Calculated properties

ordered Ga<sub>0.625</sub>Al<sub>0.375</sub>P in #160
functional: PET-OMAD-S (machine-learned potential)
formation energy: -0.46 eV/atom

PbGe<sub>7</sub>SeTe<sub>7</sub> in #8
functional: DFT-HSE06
calculated E<sub>g</sub>^dir: 0.723 eV

WSBr4 in P-1
functional: rev-vdW-DF2
mean atomic volume: 28.7 Å³/atom
experiment: WSBr4 (P21/c): volume = 29.21 Å³/atom (diffraction)

TlY<sub>3</sub> in #221, -0.75% biaxial strain in the (111) plane
functional: OFR2
mean atomic volume: 27.5 Å³/atom